When Bi2SnCd in Pmmn, No. 59 (in the HgSnBi2 lattice) is calculated with r2SCAN, the density of states within about 0.2 eV of the Fermi level is 0.451 states/eV per atom.

When SiGe7 in P-4m2, No. 115 (under uniaxial strain of -3% in the [001] direction) is calculated with PBEsol, the computed band gap is 0.00 eV.

When MgZnC in F-43m is calculated with LDA, the onset of strong absorption (10 per μm) is 2.220 eV, the reflectance at 589 nm is 32.48 %, the refractive index at 589 nm is 3.601, the extinction coefficient at 589 nm is 0.402, the refractive index at 193 nm is 2.014 and the extinction coefficient at 193 nm is 2.862.

We ran PBEsol on SnCo7 in Fm-3m, No. 225 (under uniaxial strain of +0.8% in the [110] direction) and found that its net magnetic moment is 1.22 μB/atom.

We ran r2SCAN on Bi2CuFeAg2O8 in P-4, No. 81 and found that its volume is 15.0 Å³/atom.

We ran HSE06 on KAg3ZrSe2S2 in Cmm2 (+3% biaxial strain in the (001) plane, other dimensions held) and found that its computed smallest direct gap is 2.935 eV, its hole mass (harmonic mean over directions) is 0.860 m_e, its energy relative to the unstrained cell is 9.905 meV/atom and its mean in-plane stress, positive in tension is 1.753 GPa.

When AgPt2Ru3 in Cm, No. 8 (+0.5% (001) biaxial strain) is calculated with PET-OMAD-S (machine-learned potential), the volume is 14.5 Å³/atom.

When ZnGdAsO in P4/nmm, No. 129 is calculated with LDA, the largest spin moment on one atom is 6.856 μB.

We ran HSE06 on Co4VHf3 in P4/mmm, No. 123 (-2% (001) biaxial strain) and found that its computed band gap is 0.00 eV.

We ran r²SCAN+D4 on C18H4F4N4O4 in P-1, No. 2 and found that its lowest optical phonon at the zone centre (negative if imaginary) is 37.75 cm⁻¹, its mean electronic relative permittivity is 3.303 and its long-wavelength refractive index (mean over directions) is 1.817.

When Sb3AsSe3 in R-3m, No. 166 (in the Sb3AsTe3 lattice) is calculated with SCAN+rVV10, the density of states within about 0.4 eV of the Fermi level is 0.155 states/eV per atom.

When D019 SnTi3 (-1% (0001) biaxial strain) is calculated with PBEsol (remark: doubtful: the average over energy may be far from the value at the Fermi level itself, and can even change the other way), the density of states within about 0.2 eV of the Fermi level is 1.067 states/eV per atom.

We ran rev-vdW-DF2 on CdI2-type silicon(IV) sulfide in P-3m1, No. 164 and found that its volume is 18.2 Å³/atom. As measured, SiS2 (I-42d) has a volume of 21.34 Å³/atom (diffraction).

When UO3 (uranyl oxide) in Pm-3m, No. 221 is calculated with HSE06, the formation energy is -3.23 eV/atom. In experiments on it, the formation enthalpy is -290 kcal/mol (δ, 298 K, solution calorimetry).

When LiSr2RuO6 in I4/m is calculated with SevenNet-0 (machine-learned potential), the shear modulus (Hill average) is 31.92 GPa, the Young's modulus (Hill average) is 86.21 GPa, the elastic constant C11 is 150.2 GPa, the elastic constant C12 is 60.56 GPa, the elastic constant C13 is 79.44 GPa and the elastic constant C33 is 124.4 GPa.

We ran PBEsol on ZrIrSb in P-62m and found that its shear modulus (Hill average) is 50.60 GPa, its Young's modulus (Hill average) is 138.1 GPa, its elastic constant C11 is 237.9 GPa, its elastic constant C12 is 172.2 GPa, its elastic constant C13 is 120.7 GPa and its elastic constant C33 is 232.2 GPa.

When Cu2InRh in Pmm2, No. 25 (in the RhAgCu2 lattice) is calculated with PET-OMAD-S (machine-learned potential), the shear modulus (Hill average) is 65.67 GPa, the Young's modulus (Hill average) is 177.7 GPa, the Poisson's ratio (Hill average) is 0.353, the longitudinal speed of sound in a polycrystal is 5.182 km/s, the transverse speed of sound in a polycrystal is 2.470 km/s and the elastic Debye temperature is 349.1 K.

When CuLi8 in I4/mmm, No. 139 is calculated with AM05, the density of states within about 0.2 eV of the Fermi level is 0.460 states/eV per atom.

We ran rev-vdW-DF2 on MoVW2S8 in Imm2, No. 44 and found that its density is 6.054 g/cm³, its mean distance to the nearest neighbour is 2.388 Å, its lattice constant a is 3.169 Å, its lattice constant b is 24.29 Å, its lattice constant c is 5.495 Å and its mean distance from the Mo site to its 6 nearest neighbours is 2.398 Å.

We ran PBEsol on Cs3RuO4 in I4/mmm and found that its net magnetic moment is 0.12 μB/atom.

When C4H7I2NTe2 in Cc, No. 9 is calculated with PBEsol (remark: doubtful), the hole mass (harmonic mean over directions) is 3.285 m_e.

We ran LDA on C15 V2Ta in Fd-3m, No. 227 and found that its density of states within about 0.2 eV of the Fermi level is 1.444 states/eV per atom, its shear modulus (Hill average) is 40.28 GPa, its Young's modulus (Hill average) is 114.0 GPa, its elastic constant C11 is 288.4 GPa, its elastic constant C12 is 192.8 GPa and its elastic constant C44 is 35.93 GPa. As measured, it has a shear modulus of 47.8 GPa (10 K, resonant ultrasound spectroscopy). As measured, V2Ta (alloy, Im-3m) has a Young's modulus of 143.8 GPa (295 K, resonant ultrasound spectroscopy).

We ran SevenNet-l3i5+D3(BJ) (machine-learned potential) on TiCs2I3Cl3 in Fmm2, No. 42 (remark: without LO-TO splitting) and found that its highest zone-center phonon frequency is 330 cm-1.

We ran HSE06 on Pb4Sn4SeSTe6 in P-1, No. 2 and found that its computed band gap is 0.57 eV.

We ran optB88-vdW on pyrochlore Sc2Si2O7 in Fd-3m and found that its computed band gap is 3.80 eV.

We ran GLLB-SC on PbZnS2 in P3m1 (at 2 GPa) and found that its computed smallest direct gap is 2.403 eV.

When In4CuAg2 in C2/m, No. 12 (at 1 gigapascals) is calculated with r2SCAN, the density of states within about 0.2 eV of the Fermi level is 0.354 states/eV per atom.

We ran PBEsol on Al5N3O3 in Pmm2, No. 25 and found that its computed band gap is 3.28 eV.

We ran PBEsol on Ru4Cu in Immm (-1.2% biaxial strain in the (001) plane) and found that its volume is 12.9 Å³/atom.

When WNb7 in I4/mmm, No. 139 is calculated with HSEsol, the volume is 17.1 Å³/atom.

When PbPdBr6 in R-3m, No. 166 is calculated with r²SCAN+rVV10, the volume is 31.9 Å³/atom.

We ran HISS on Hf2Mn2CSi2 in I4/mmm, No. 139 (in the ferromagnetic phase) and found that its computed band gap is 0.00 eV.